Relaxed structures from a DFT study of Ce on Mg's site in MgAl2O4 (Fd-3m)

They can include metastable forms and reference structures, such as a clean host or a free molecule. Learned potentials proposed many of the starting structures, and made any amorphous part.

A periodic cell (Al24CeMg11O48, charge +2), relaxed in r2SCAN with forces of up to 0.12 eV/Å left:
84
Lattice="-8.0847 -4.0424 4.0424 -4.0424 4.0424 8.0847 -4.0424 8.0847 -4.0424" pbc="T T T"
Al -4.066 5.987 -1.997
O -5.972 6.159 -1.9
O -9.919 3.859 -0.189
O -4.159 6.159 -0.098
O -5.971 7.96 -0.098
Al -2.099 2.044 -0.027
Al -8.004 4.013 -0.025
Al -6.066 6.056 0.004
O -3.949 1.905 0.111
O -6.155 4.149 0.115
O -8.005 5.936 0.121
Mg -7.055 1.008 1.001
Ce -11.119 5.049 1.008
Mg -7.078 9.098 1.004
O -3.945 0.119 1.898
O -10.23 1.945 1.894
O -2.101 1.898 1.895
O -8.001 4.162 1.897
O -6.155 5.944 1.909
Al -2.097 -0.022 2.04
Al -4.048 2.027 2.022
Al -6.055 4.031 2.028
Al -8.007 6.081 2.045
O -8.203 -0.092 2.112
O -5.958 2.128 2.135
O -4.148 3.92 2.13
O -8.18 7.989 2.14
O -12.311 3.859 2.203
O -9.923 6.24 2.198
Mg -5.038 -0.997 3.011
Mg -9.076 3.015 3.046
Mg -5.048 7.068 3.029
O -8.266 -1.838 3.856
O -10.01 -0.091 3.919
O -4.151 2.128 3.93
O -5.949 3.931 3.931
O -8.181 6.178 3.942
O -9.983 7.988 3.942
Al -8.105 0.075 4.017
Al -6.055 2.023 4.033
Al -4.049 4.037 4.032
Al -8.08 8.087 4.042
Al -12.148 4.014 4.118
O -10.225 4.161 4.123
O -12.001 5.937 4.117
Al -10.078 6.082 4.116
O -6.183 0.076 4.16
O -7.963 1.922 4.16
O -6.175 8.179 4.15
O -7.961 10.028 4.162
Mg -7.072 5.042 5.05
Mg -11.118 9.097 5.044
Mg -11.121 1.008 5.067
O -7.961 0.075 5.939
O -6.18 1.92 5.942
O -7.972 8.179 5.948
O -12.008 4.149 5.967
O -3.918 4.163 5.98
O -10.213 5.944 5.968
Al -6.041 0.071 6.081
Al -8.088 2.023 6.066
Al -10.095 4.031 6.067
Al -12.118 6.056 6.057
Al -6.065 8.088 6.057
O -9.987 2.128 6.164
O -8.191 3.932 6.172
O -14.023 6.159 6.151
O -5.964 6.18 6.158
O -12.22 7.96 6.152
Mg -9.111 -0.997 7.084
Mg -5.069 3.019 7.053
Mg -9.093 7.069 7.075
O -8.191 2.127 7.971
O -9.992 3.92 7.974
O -12.221 6.158 7.964
Al -10.1 2.026 8.073
Al -8.089 4.036 8.073
Al -14.121 5.987 8.057
O -10.224 0.118 8.177
O -12.011 1.905 8.172
O -6.142 4.163 8.203
Al -10.082 -0.022 10.024
O -10.227 1.898 10.022
Al -12.149 2.044 10.023

A periodic cell (Al24CeMg11O48, atomic moments summing to 1.5 μB), relaxed in r2SCAN with forces of up to 0.10 eV/Å left:
84
Lattice="-8.0847 -4.0424 4.0424 -4.0424 4.0424 8.0847 -4.0424 8.0847 -4.0424" pbc="T T T"
Al -4.075 6.01 -1.99
Al -6.129 8.052 -1.987
O -6.004 6.131 -1.882
O -9.859 3.802 -0.251
O -4.181 6.127 -0.063
O -6.003 7.944 -0.064
Al -2.081 2.052 -0.03
Al -8.027 4.002 -0.035
Al -6.079 6.046 0.015
O -3.955 1.91 0.109
O -6.165 4.133 0.12
O -7.988 5.931 0.127
Mg -7.042 1.007 0.997
Ce -11.12 5.046 1.002
Mg -7.085 9.106 1.001
O -3.96 0.105 1.914
O -10.225 1.919 1.897
O -2.148 1.905 1.908
O -7.979 4.148 1.908
O -6.167 5.937 1.926
Al -4.052 2.02 2.024
Al -6.067 4.03 2.029
O -8.209 -0.063 2.084
O -5.955 2.128 2.137
O -4.159 3.923 2.134
Al -8.03 6.088 2.055
Al -10.068 8.147 2.054
O -8.152 8.016 2.154
O -12.374 3.802 2.263
O -9.868 6.3 2.254
Mg -5.063 -1.025 3.039
Mg -9.097 3.022 3.024
Mg -5.055 7.076 3.027
O -8.324 -1.777 3.798
O -10.039 -0.063 3.913
O -4.156 2.133 3.928
O -5.951 3.928 3.931
Al -8.112 0.06 4.01
Al -6.056 2.026 4.044
Al -4.042 4.037 4.031
O -8.152 6.192 3.971
O -9.968 8.016 3.97
Al -12.157 4.002 4.096
O -10.215 4.148 4.143
O -11.995 5.931 4.135
Al -10.067 6.088 4.092
Al -8.072 8.097 4.05
O -6.166 8.191 4.146
O -6.175 0.115 4.161
O -7.967 1.929 4.155
O -7.959 10.001 4.163
Mg -11.122 9.105 5.037
Mg -11.125 1.007 5.08
Mg -7.072 5.033 5.051
O -7.961 0.115 5.947
O -3.917 4.161 5.932
O -6.162 1.937 5.961
O -12.002 4.133 5.957
O -10.196 5.937 5.955
Al -12.108 6.046 6.044
O -7.977 8.191 5.957
Al -8.078 2.026 6.066
Al -10.094 4.03 6.055
O -14.005 6.131 6.119
O -5.992 6.196 6.13
O -12.187 7.944 6.119
Al -6.07 8.099 6.053
O -9.986 2.128 6.167
O -8.191 3.928 6.172
Mg -9.084 -1.025 7.06
Mg -5.029 3.06 7.093
Mg -9.096 7.075 7.067
O -12.185 6.127 7.941
O -8.194 2.132 7.967
O -9.989 3.923 7.963
Al -14.113 6.01 8.047
Al -10.098 2.02 8.07
Al -8.091 4.037 8.08
O -10.209 0.105 8.163
O -12.013 1.91 8.167
O -6.19 4.161 8.205
Al -10.067 -0.032 10.036
O -10.214 1.905 9.974
Al -12.152 2.052 10.042

A periodic cell (Al24CeMg11O48, charge -2), relaxed in r2SCAN with forces of up to 0.37 eV/Å left:
84
Lattice="-8.0847 -4.0424 4.0424 -4.0424 4.0424 8.0847 -4.0424 8.0847 -4.0424" pbc="T T T"
Al -4.072 6.006 -1.997
O -5.999 6.129 -1.88
O -9.854 3.805 -0.257
O -4.181 6.131 -0.071
O -5.997 7.946 -0.065
Al -2.085 2.039 -0.03
Al -8.02 4.007 -0.03
Al -6.072 6.046 0.015
O -3.961 1.904 0.12
O -6.153 4.138 0.108
O -7.968 5.939 0.12
Mg -7.048 1.012 1.005
Ce -11.116 5.039 0.998
Mg -7.085 9.109 1.001
O -3.969 0.093 1.926
O -10.232 1.89 1.892
O -2.154 1.89 1.91
O -7.944 4.153 1.894
O -6.157 5.947 1.919
Al -4.054 2.014 2.026
Al -6.052 4.035 2.02
O -8.212 -0.076 2.082
Al -2.096 -0.039 2.057
O -5.951 2.133 2.134
O -4.151 3.921 2.124
Al -8.027 6.08 2.051
O -8.154 8.012 2.153
O -12.384 3.804 2.267
O -9.868 6.319 2.25
Mg -9.126 3.06 2.998
Mg -5.05 7.064 3.036
Mg -5.086 -1.034 3.054
O -8.322 -1.766 3.804
O -10.039 -0.073 3.908
O -4.154 2.128 3.923
O -5.939 3.937 3.922
Al -8.116 0.079 4.006
Al -6.061 2.042 4.042
Al -4.032 4.032 4.017
O -8.156 6.192 3.966
O -9.97 8.011 3.969
O -7.977 1.952 4.146
Al -12.154 4.006 4.103
Al -10.071 6.081 4.096
Al -8.071 8.086 4.05
O -6.167 8.183 4.14
O -6.18 0.144 4.163
O -10.23 4.151 4.18
O -12.001 5.937 4.155
O -7.965 9.969 4.158
Mg -7.074 5.025 5.049
Mg -11.123 9.106 5.037
Mg -11.117 1.013 5.073
O -7.956 0.145 5.943
O -3.9 4.146 5.902
O -6.156 1.953 5.965
O -12.014 4.138 5.971
O -10.204 5.947 5.966
Al -6.073 8.086 6.05
O -7.983 8.183 5.955
Al -6.028 0.078 6.095
Al -8.079 2.044 6.061
Al -10.102 4.034 6.07
Al -12.107 6.046 6.051
O -14.002 6.128 6.128
O -5.991 6.189 6.133
O -12.188 7.945 6.128
O -9.987 2.131 6.172
O -8.2 3.937 6.185
Mg -9.065 -1.034 7.036
Mg -5.013 3.083 7.107
Mg -9.088 7.065 7.072
O -12.192 6.132 7.943
O -8.196 2.131 7.968
O -9.997 3.921 7.971
Al -10.094 2.013 8.067
Al -8.103 4.034 8.09
Al -14.118 6.007 8.052
O -10.194 0.094 8.154
O -12.001 1.902 8.163
O -6.216 4.149 8.221
Al -10.067 -0.038 10.03
O -10.212 1.89 9.966
Al -12.152 2.039 10.04

A periodic cell (Al24CeMg11O48, charge -2, atomic moments summing to 1.5 μB), relaxed in r2SCAN with forces of up to 0.16 eV/Å left:
84
Lattice="-8.0847 -4.0424 4.0424 -4.0424 4.0424 8.0847 -4.0424 8.0847 -4.0424" pbc="T T T"
Al -4.079 6.012 -1.998
Al -6.141 8.038 -1.985
O -6.003 6.118 -1.878
O -9.851 3.796 -0.27
O -4.181 6.12 -0.063
O -6.004 7.936 -0.058
Al -2.078 2.042 -0.029
Al -8.029 4.002 -0.04
Al -6.072 6.039 0.017
O -3.962 1.908 0.119
O -6.161 4.124 0.119
O -7.953 5.923 0.129
Mg -7.042 1.012 1.003
Ce -11.117 5.042 1.002
Mg -7.088 9.107 0.993
O -3.981 0.088 1.937
O -10.229 1.934 1.891
O -2.149 1.889 1.912
O -7.97 4.143 1.904
O -6.163 5.933 1.928
Al -10.109 0.02 2.013
Al -4.056 2.009 2.031
Al -6.066 4.027 2.026
Al -8.033 6.087 2.049
O -8.214 -0.056 2.083
O -5.955 2.131 2.142
O -4.161 3.92 2.128
Al -10.061 8.155 2.057
O -8.14 8.018 2.159
O -12.39 3.793 2.27
O -9.858 6.314 2.26
Mg -9.091 3.023 3.025
Mg -5.055 7.078 3.023
Mg -5.106 -1.063 3.087
O -8.329 -1.767 3.793
O -10.041 -0.059 3.909
O -4.154 2.138 3.925
O -5.947 3.935 3.925
Al -8.106 0.06 4.015
Al -4.038 4.04 4.019
O -8.144 6.191 3.973
O -9.96 8.019 3.979
Al -6.053 2.04 4.057
Al -12.159 4 4.087
O -10.217 4.147 4.14
O -11.995 5.93 4.13
Al -10.066 6.09 4.081
Al -8.067 8.091 4.052
O -6.16 8.193 4.148
O -6.173 0.158 4.174
O -7.965 1.939 4.165
O -7.957 9.969 4.162
Mg -11.126 9.111 5.031
Mg -11.12 1.007 5.082
Mg -7.069 5.028 5.055
O -12.003 4.134 5.949
O -3.915 4.154 5.89
O -10.197 5.938 5.947
O -7.954 0.132 5.954
O -6.147 1.959 5.984
Al -12.108 6.046 6.036
O -7.972 8.19 5.96
Al -8.07 2.035 6.074
Al -10.096 4.031 6.05
O -14.001 6.124 6.11
O -5.997 6.2 6.128
O -12.181 7.939 6.11
O -9.986 2.134 6.165
O -8.199 3.936 6.179
Mg -9.079 -1.025 7.046
Mg -4.995 3.103 7.133
Mg -9.093 7.069 7.065
O -12.181 6.121 7.932
O -8.205 2.137 7.969
O -10 3.927 7.956
Al -14.117 6.016 8.04
O -10.205 0.102 8.148
Al -10.104 2.019 8.064
Al -8.11 4.035 8.095
O -12.016 1.913 8.157
O -6.239 4.15 8.216
Al -10.071 -0.034 10.027
O -10.219 1.896 9.951
Al -12.152 2.046 10.043

A periodic cell (Al24CeMg11O48, charge -1, atomic moments summing to 1 μB), relaxed in r2SCAN with forces of up to 0.41 eV/Å left:
84
Lattice="-8.0847 -4.0424 4.0424 -4.0424 4.0424 8.0847 -4.0424 8.0847 -4.0424" pbc="T T T"
Al -4.071 6.005 -1.991
O -5.998 6.128 -1.884
O -9.85 3.797 -0.258
O -4.175 6.127 -0.063
O -5.995 7.943 -0.063
Al -2.084 2.049 -0.029
Al -8.018 4.003 -0.035
Al -6.072 6.045 0.013
O -3.959 1.908 0.11
O -6.156 4.133 0.121
O -7.975 5.93 0.128
Mg -7.037 1.005 0.999
Ce -11.113 5.052 1.003
Mg -7.084 9.108 0.997
O -3.966 0.1 1.914
O -10.223 1.913 1.895
O -2.157 1.9 1.907
O -7.968 4.15 1.905
O -6.156 5.937 1.925
Al -4.054 2.017 2.024
Al -6.061 4.03 2.028
O -8.206 -0.065 2.084
Al -2.092 -0.034 2.056
O -5.953 2.131 2.135
O -4.159 3.924 2.13
Al -8.018 6.088 2.055
Al -10.063 8.156 2.054
O -8.146 8.014 2.158
O -12.376 3.797 2.267
O -9.852 6.308 2.264
Mg -5.069 -1.034 3.044
Mg -9.098 3.028 3.019
Mg -5.049 7.074 3.026
O -8.327 -1.772 3.79
O -10.033 -0.065 3.911
O -4.155 2.134 3.926
O -5.946 3.933 3.928
Al -8.107 0.067 4.01
Al -6.053 2.032 4.045
Al -4.036 4.036 4.026
O -8.146 6.193 3.971
O -9.96 8.013 3.971
Al -12.152 4.003 4.099
O -10.212 4.149 4.15
O -11.989 5.93 4.143
Al -10.063 6.088 4.1
Al -8.065 8.096 4.053
O -6.159 8.186 4.147
O -6.172 0.124 4.163
O -7.964 1.94 4.153
O -7.952 9.996 4.165
Mg -11.121 9.107 5.032
Mg -11.118 1.005 5.08
Mg -7.066 5.032 5.052
O -7.953 0.125 5.945
O -3.91 4.159 5.921
O -6.155 1.948 5.962
O -11.997 4.132 5.961
O -10.192 5.937 5.961
Al -12.103 6.045 6.047
O -7.97 8.186 5.958
Al -8.073 2.032 6.064
Al -10.09 4.03 6.056
O -14 6.129 6.12
O -5.987 6.195 6.13
O -12.181 7.943 6.122
O -9.983 2.13 6.165
O -8.19 3.933 6.172
Mg -9.072 -1.036 7.047
Mg -5.018 3.069 7.1
Mg -9.092 7.074 7.068
O -12.181 6.127 7.943
O -8.192 2.134 7.962
O -9.988 3.923 7.959
Al -14.108 6.006 8.047
Al -10.094 2.016 8.064
Al -8.092 4.036 8.081
O -10.202 0.099 8.151
O -12.009 1.908 8.158
O -6.198 4.159 8.207
Al -10.062 -0.034 10.026
O -10.21 1.901 9.961
Al -12.147 2.05 10.034
Al -14.149 4.053 10.096

A periodic cell (Al24CeMg11O48, charge -1, atomic moments summing to 2 μB), relaxed in r2SCAN with forces of up to 0.24 eV/Å left:
84
Lattice="-8.0847 -4.0424 4.0424 -4.0424 4.0424 8.0847 -4.0424 8.0847 -4.0424" pbc="T T T"
Al -4.079 6.015 -1.998
Al -6.139 8.036 -1.985
O -6.006 6.117 -1.881
O -9.853 3.793 -0.272
O -4.179 6.12 -0.063
O -6.007 7.937 -0.059
Al -2.074 2.042 -0.03
Al -8.03 4.003 -0.042
Al -6.072 6.039 0.015
O -3.96 1.91 0.12
O -6.161 4.123 0.117
O -7.951 5.922 0.127
Mg -7.043 1.012 1.001
Ce -11.119 5.033 1.007
Mg -7.09 9.104 0.994
O -3.981 0.089 1.939
O -10.227 1.937 1.892
O -2.145 1.89 1.911
O -7.973 4.142 1.904
O -6.161 5.933 1.928
Al -10.107 0.022 2.015
Al -4.055 2.01 2.032
Al -6.065 4.027 2.025
Al -8.031 6.087 2.047
O -8.209 -0.056 2.084
O -5.957 2.131 2.142
O -4.158 3.92 2.129
Al -10.061 8.156 2.055
O -8.141 8.017 2.158
O -12.388 3.794 2.265
O -9.855 6.317 2.263
Mg -9.089 3.023 3.027
Mg -5.057 7.081 3.022
Mg -5.107 -1.064 3.09
O -8.326 -1.771 3.796
O -10.041 -0.059 3.913
O -4.154 2.138 3.928
O -5.949 3.934 3.926
Al -8.103 0.057 4.017
Al -4.039 4.041 4.021
O -8.143 6.191 3.973
O -9.96 8.019 3.978
Al -6.053 2.039 4.057
Al -12.16 4 4.082
O -10.215 4.146 4.138
O -11.995 5.929 4.125
Al -10.065 6.089 4.082
Al -8.066 8.092 4.051
O -6.172 0.162 4.173
O -7.967 1.938 4.166
O -6.158 8.196 4.15
O -7.955 9.973 4.163
Mg -11.125 9.108 5.03
Mg -11.122 1.007 5.081
Mg -7.069 5.03 5.055
O -12.005 4.133 5.945
O -3.918 4.156 5.896
O -10.197 5.938 5.948
O -7.956 0.128 5.956
O -6.148 1.959 5.984
Al -12.109 6.047 6.032
O -7.971 8.194 5.961
Al -8.071 2.034 6.075
Al -10.097 4.031 6.05
O -14.002 6.124 6.105
O -5.997 6.199 6.129
O -12.185 7.941 6.106
O -9.987 2.133 6.166
O -8.199 3.936 6.178
Mg -9.08 -1.024 7.05
Mg -4.996 3.101 7.135
Mg -9.092 7.071 7.063
O -12.181 6.121 7.929
O -8.205 2.134 7.97
O -10 3.926 7.957
Al -14.115 6.016 8.038
O -10.206 0.103 8.147
Al -10.105 2.02 8.066
Al -8.11 4.035 8.095
O -12.018 1.915 8.158
O -6.239 4.151 8.215
Al -10.072 -0.035 10.026
O -10.221 1.897 9.953
Al -12.153 2.048 10.045

A periodic cell (Al24CeMg11O48, charge +1, atomic moments summing to 0.9 μB), relaxed in r2SCAN with forces of up to 0.38 eV/Å left:
84
Lattice="-8.0847 -4.0424 4.0424 -4.0424 4.0424 8.0847 -4.0424 8.0847 -4.0424" pbc="T T T"
Al -4.077 6.007 -1.99
O -5.998 6.141 -1.885
O -9.869 3.812 -0.245
O -4.177 6.137 -0.074
O -5.998 7.947 -0.075
Al -2.089 2.054 -0.034
Al -8.015 4 -0.036
Al -6.078 6.048 0.014
O -3.95 1.91 0.108
O -6.163 4.138 0.12
O -8.007 5.93 0.128
Mg -7.045 1.007 0.996
Ce -11.115 5.032 1.002
Mg -7.082 9.102 1.003
O -3.948 0.115 1.903
O -10.23 1.948 1.892
O -2.12 1.903 1.9
O -7.996 4.154 1.903
O -6.165 5.938 1.922
Al -4.048 2.026 2.021
Al -6.063 4.029 2.03
O -8.211 -0.069 2.092
Al -2.091 -0.029 2.051
O -5.957 2.126 2.138
O -4.154 3.921 2.135
Al -8.019 6.089 2.058
O -12.362 3.82 2.248
O -9.879 6.292 2.247
O -8.161 8.011 2.153
Mg -5.041 -1.005 3.019
Mg -9.081 3.013 3.042
Mg -5.053 7.074 3.029
O -8.31 -1.792 3.815
O -10.03 -0.068 3.911
O -4.154 2.129 3.931
O -5.952 3.926 3.935
Al -8.112 0.064 4.01
Al -6.057 2.018 4.038
Al -4.048 4.038 4.036
O -8.159 6.191 3.964
O -9.97 8.011 3.962
Al -8.074 8.1 4.049
Al -12.156 4.002 4.104
O -10.217 4.152 4.13
O -11.994 5.93 4.118
Al -10.065 6.087 4.105
O -6.17 8.196 4.147
O -6.177 0.087 4.16
O -7.965 1.919 4.158
O -7.96 10.035 4.162
Mg -11.119 9.102 5.041
Mg -11.127 1.008 5.076
Mg -7.072 5.038 5.052
O -7.961 0.087 5.944
O -6.173 1.922 5.949
O -12.003 4.136 5.958
O -3.92 4.161 5.966
O -10.2 5.937 5.959
Al -12.107 6.045 6.044
O -7.976 8.198 5.952
Al -6.03 0.065 6.093
Al -8.084 2.017 6.065
Al -10.093 4.028 6.059
O -14.007 6.139 6.124
O -5.984 6.195 6.139
O -12.196 7.945 6.125
O -9.985 2.124 6.167
O -8.188 3.924 6.171
Mg -9.101 -1.009 7.078
Mg -5.063 3.031 7.062
Mg -9.094 7.076 7.068
O -12.195 6.135 7.945
O -8.192 2.128 7.969
O -9.988 3.919 7.969
Al -14.111 6.003 8.045
Al -10.101 2.024 8.075
Al -8.087 4.038 8.074
O -10.218 0.113 8.174
O -12.014 1.908 8.175
O -6.162 4.162 8.201
Al -10.069 -0.032 10.029
O -10.222 1.901 10.007
Al -12.156 2.053 10.035
Al -14.155 4.061 10.095

A periodic cell (Al52CeMg25O104, charge +2), relaxed in r2SCAN with forces of up to 0.18 eV/Å left:
182
Lattice="12.1271 4.0424 0 4.0424 0 12.1271 0 -12.1271 4.0424" pbc="T T T"
Mg 9.079 0.999 1.005
O 1.899 -2.099 1.899
O 9.989 -2.124 1.906
O 4.12 0.125 1.896
O 12.24 0.093 1.908
Al 2.029 -4.054 2.027
Al 8.077 -2.017 2.018
Al 6.075 -0.008 2.029
Al 12.1 1.938 2.048
O 3.928 -4.147 2.131
O 6.161 -1.906 2.128
O 7.97 -0.11 2.134
O 10.198 2.114 2.139
Mg 7.064 -5.042 3.023
Mg 11.098 -1.009 3.031
Mg 3.059 -1.035 3.057
O 6.165 -8.199 3.93
O 3.927 -5.956 3.931
O 11.941 -5.876 3.856
O 2.131 -4.144 3.926
O 10.197 -4.134 3.921
O 7.966 -1.909 3.928
O 6.161 -0.108 3.928
O 12.007 2.114 3.95
Al 8.071 -8.09 4.032
Al 2.029 -6.049 4.035
Al 10.019 -6.035 4.014
Al 4.048 -4.045 4.048
Al 12.1 -3.956 4.014
Al 6.065 -2.025 4.045
Al 8.077 -0.003 4.045
O 1.899 0.123 4.122
Al 10.087 2.004 4.061
O 4.121 -10.227 4.163
O 1.899 -8.003 4.163
O 10.026 -7.961 4.163
O 8.174 -6.176 4.153
O 5.953 -3.935 4.154
O 4.159 -2.14 4.162
O 12.241 -2.111 4.153
O 9.989 0.106 4.156
O 8.187 1.908 4.158
Mg 5.065 -7.057 5.047
Ce 1.008 -11.114 5.055
Mg 9.079 -3.017 5.054
Mg 5.065 1.008 5.067
Mg 13.142 0.999 5.067
O 5.971 -10.217 5.949
O 8.175 -7.972 5.948
O 1.909 -6.153 5.949
O 10.026 -6.186 5.939
O 12.25 -3.961 5.939
O 4.152 -3.934 5.956
O 5.955 -2.133 5.955
O 8.191 0.11 5.953
O 9.99 1.908 5.96
Al 4.125 -10.077 6.089
Al 10.021 -8.111 6.089
Al 2.047 -7.999 6.089
Al 8.07 -6.054 6.071
Al 6.064 -4.042 6.064
Al 4.047 -2.028 6.067
Al 12.118 -2.006 6.071
Al 2.027 -0.008 6.076
Al 10.101 -0.003 6.067
Al 8.081 2.02 6.07
O 2.205 -9.919 6.247
O 11.941 -8.269 6.249
O 3.949 -8.175 6.182
O 6.175 -5.951 6.176
O 7.983 -4.157 6.17
O 2.131 -1.905 6.169
O 10.219 -1.919 6.169
O 3.927 -0.111 6.167
O 12.014 -0.111 6.174
Mg 7.073 -9.094 7.091
Mg 3.038 -5.042 7.082
Mg 11.091 -5.027 7.099
Mg 7.08 -1.018 7.063
O 3.95 -9.985 7.991
O 2.14 -8.176 7.991
O 10.197 -8.204 7.991
O 7.983 -5.955 7.969
O 6.179 -4.154 7.971
O 3.931 -1.906 7.978
O 12.019 -1.918 7.968
O 10.217 -0.115 7.971
Al 4.059 -8.064 8.102
Al 6.067 -6.058 8.087
Al 8.082 -4.041 8.083
Al 10.105 -2.019 8.084
Al 4.035 -0.008 8.072
Al 12.125 0 8.082
Al 14.141 2.016 8.08
Al 2.047 -10.078 8.168
Al 12.099 -8.112 8.169
O 5.958 -7.969 8.2
O 4.156 -6.164 8.199
O 12.249 -6.187 8.164
O 9.988 -3.924 8.201
O 8.195 -2.131 8.189
O 5.949 0.114 8.173
O 14.036 0.111 8.19
O 12.233 1.912 8.191
Mg 9.081 -7.071 9.11
Mg 5.051 -3.043 9.079
Mg 13.135 -3.014 9.107
Mg 9.11 1.014 9.081
O 4.155 -7.967 10.001
O 12.24 -7.973 10.014
O 5.954 -6.171 9.998
O 14.036 -6.177 10.014
O 8.194 -3.936 9.993
O 10 -2.131 9.994
Al 6.09 -0.026 10.019
O 4.164 0.123 10.026
O 12.234 0.11 9.991
O 14.028 1.905 9.985
Al 6.066 -8.079 10.111
Al 4.043 -6.055 10.107
Al 12.118 -6.054 10.119
Al 10.105 -4.042 10.106
Al 8.101 -2.037 10.088
Al 14.144 0 10.1
Al 12.123 2.017 10.097
O 6.174 -9.991 10.219
O 7.972 -8.196 10.223
O 10.22 -5.955 10.207
O 12.02 -4.155 10.205
O 3.934 -4.139 10.219
O 6.181 -1.926 10.199
O 14.26 -1.901 10.216
O 7.991 -0.117 10.199
O 10.211 2.133 10.218
Mg 3.03 -9.077 11.116
Mg 11.106 -9.102 11.125
Mg 7.082 -5.062 11.109
Mg 11.126 -1.016 11.107
Mg 15.132 3.005 11.09
O 6.249 -0.185 11.94
O 7.97 -9.996 12.027
O 6.172 -8.196 12.027
O 14.262 -8.194 12.023
O 3.928 -5.948 12.014
O 12.015 -5.949 12.014
O 10.218 -4.154 12.009
O 7.991 -1.926 12.008
O 14.26 -0.097 12.017
O 12.022 2.138 12.014
Al 6.072 -10.095 12.115
Al 8.089 -8.08 12.124
Al 10.106 -6.062 12.124
Al 4.032 -4.053 12.117
Al 12.122 -4.037 12.121
Al 6.091 -2.106 12.1
Al 14.143 -2.013 12.122
Al 8.17 -0.026 12.098
O 4.153 -10.218 12.218
O 9.999 -7.971 12.236
O 8.197 -6.17 12.235
O 5.951 -3.952 12.241
O 14.033 -3.925 12.231
O 12.235 -2.127 12.234
O 10.016 0.116 12.238
O 4.166 -2.098 12.251
Mg 5.056 -7.058 13.124
Mg 13.122 -7.077 13.124
Mg 9.108 -3.047 13.138
O 8.204 -7.963 14.029
O 9.998 -6.169 14.036
O 12.228 -3.926 14.032
O 5.938 -10.228 14.069
Al 4.013 -10.078 14.063
Al 10.108 -8.078 14.141
Al 8.092 -6.058 14.142
Al 14.128 -4.022 14.129
O 3.922 -8.176 14.24
O 14.239 -5.943 14.24
O 12.02 -8.194 14.262
O 6.174 -5.958 14.262
Mg 7.099 -9.068 15.13
Al 10.117 -10.098 16.159
